LuGa$_3$O$_6$ (#8); PBE; crystal density: 6.310 g/cm³; average nearest-neighbor distance: 1.898 Å; cell parameter a: 11.81 Å; lattice parameter b: 3.256 Å; cell length c: 7.013 Å; conventional-cell β: 110.4 °
MgAlCH (#123), -1.5% uniaxial deformation along [110]; PBEsol; atomic volume: 9.8 A^3/atom
V$_3$B$_2$ (#127), [001], [100] shear strain component = +3%; BLYP; D(E) averaged from about 0.2 eV below to about 0.2 eV above E$_F$: 0.361 states/eV per atom
ordered Mg$_{0.75}$Zn$_{0.25}$O (#221); PBEsol; G$_{VRH}$: 111.5 GPa; modulus of elasticity (Hill average): 273.8 GPa; structural energy difference relative to the C2/m form: -0.74 meV/atom
YAl3O6 (C2/m), -2.4% biaxial strain in the (001) plane; r2SCAN; atomic volume: 11.0 A^3/atom
hcp magnesium (#194), hexagonal close-packed starting structure; EAM (force field); atomic volume: 22.8 A^3/atom; vs expt.: volume = 23.79 Å³/atom (diffraction)
CdTeMoO$_6$, two-dimensional structure; PBE0@PBE; valence band maximum below the vacuum level: 9.27 eV
TiMoSi2 (P21/m), -3.6% uniaxial strain along [001], other dimensions held; PBEsol; D(E) averaged from about 0.2 eV below to about 0.2 eV above E$_F$: 0.452 states/eV per atom; energy relative to the unstrained structure: 17.17 meV/atom; axial stress under uniaxial loading (tensile positive): -10.97 GPa
CrTiSb$_2$ (#164); SevenNet-l3i5 (machine-learned potential); atomic volume: 20.8 A^3/atom
cubic perovskite YAlO3 (Pm-3m); PBE; orientationally averaged effective hole mass (harmonic average): 0.743 m_0
AgCsF$_3$ (#140), (100)-plane biaxial strain: -2.4%; PET-OMat-S (machine-learned potential); atomic volume: 18.6 A^3/atom; vs expt.: unstrained AgCsF3 (I4/mcm): volume = 17.94 Å³/atom (diffraction)
GaIn$_3$Se$_3$S (#156), (0001)-plane biaxial strain: -0.75%; HSE06@PBE; computed lowest direct band-gap energy E$_{dir}$: 1.269 eV
Zn$_6$SSe$_5$ (#8); Stillinger-Weber (force field); G$_{VRH}$: 29.69 GPa; modulus of elasticity (Hill average): 78.07 GPa; isotropic Poisson ratio (VRH): 0.315; isotropic aggregate V$_P$: 4.647 km s⁻¹; speed of sound (shear waves, polycrystal): 2.417 km s⁻¹; elastic Debye temperature θ$_D$: 286.1 K
Heusler Co$_2$MnSi (#225); AM05; magnetization M: 1.25 μ_B/atom; vs expt.: saturation moment per atom = 1.25 μB (Heusler L2_1, low temperature magnetometry)
2D layered cesium antimony iodide; HSE06@PBE; computed lowest direct band-gap energy E$_{dir}$: 2.042 eV
Sc$_2$AlN$_3$ (#12); PBE; E − E(C2/m order, 50% unlike pairs): -44.26 meV/atom
Sn$_2$ZnCaLi$_4$ (#166); vdW-DF-cx; heat of formation: -0.38 eV per atom
AlInScN$_3$ (#156), uniaxial ε_[1-100] = -4.5%, ε$_⊥$ = 0; PBE; computed VBM–CBM gap: 1.45 eV
Al$_6$PAs$_2$Sb$_3$ (#156), (0001)-plane biaxial strain: +2.25%; PBEsol; orientationally averaged effective hole mass (harmonic average): 0.234 m_0; energy relative to the unstrained structure: 10.17 meV/atom; average in-plane stress (tensile positive): 2.771 GPa
AgAu$_3$Pd$_4$ (#12); MACE-MPA-0 (machine-learned potential); bulk modulus: 139 GPa
Sn2SiGe3 (P3m1); r²SCAN+rVV10; atomic volume: 26.1 A^3/atom
WSSe (#187); r²SCAN+rVV10 (remark: doubtful: it includes the strain energy of another functional's geometry); heat of formation: -0.77 eV per atom
ordered Hf$_{0.5}$Zr$_{0.5}$Mo$_2$ (#216), uniaxial ε_[001] = -3%, ε$_⊥$ = 0; CHGNet 0.3.0 (machine-learned potential); energy relative to the unstrained structure: 11.01 meV/atom; axial stress under uniaxial loading (tensile positive): -7.080 GPa
LiSbCr2O6 (Cmm2); r2SCAN; highest spin moment of any atom: 2.110 μ_B
ScYAl2O6 (R32); PET-MAD-S 1.6 (machine-learned potential); atomic volume: 9.8 A^3/atom
BiSb$_3$S$_2$Te$_4$ (#160), (001) biaxial strain, ε$_∥$ = +2.4%, ε$_⊥$ = 0; PET-OMat-S+D3(BJ) (machine-learned potential); energy relative to the unstrained structure: 10.25 meV/atom; average in-plane stress (tensile positive): 2.231 GPa
Ta$_2$NbTi$_2$C$_5$ (#160), at a pressure of 3 GPa; optB88-vdW; D(E) averaged from about 0.2 eV below to about 0.2 eV above E$_F$: 0.304 states/eV per atom
In3GaN4 (Pm-3m); r2SCAN; atomic volume: 12.0 A^3/atom
IrSrBaO$_4$ (#107), (001)-plane biaxial strain: -2.4%; LDA; D(E) averaged from about 0.2 eV below to about 0.2 eV above E$_F$: 0.492 states/eV per atom
ordered Cu$_2$Sb$_{0.5}$As$_{0.5}$ (#99), (001)-plane biaxial strain: +2.25%; PBE; cell parameter a: 4.022 Å; cell length c: 5.918 Å; crystal density: 7.820 g/cm³; average nearest-neighbor distance: 2.539 Å; minimum distance from Cu to its nearest neighbors: 2.532 Å; longest center-to-vertex distance in the Cu coordination polyhedron: 2.846 Å
Hg2SnSe4 (I-4); LDA; atomic volume: 26.7 A^3/atom; vs expt.: volume = 27.55 Å³/atom (diffraction)
Fe8PtNi3 (P-3m1); EAM (force field); c$_{44}$: 37.78 GPa; isotropic Poisson ratio (VRH): 0.372; isotropic aggregate V$_P$: 4.458 km s⁻¹; speed of sound (shear waves, polycrystal): 2.013 km s⁻¹; elastic Debye temperature θ$_D$: 297.9 K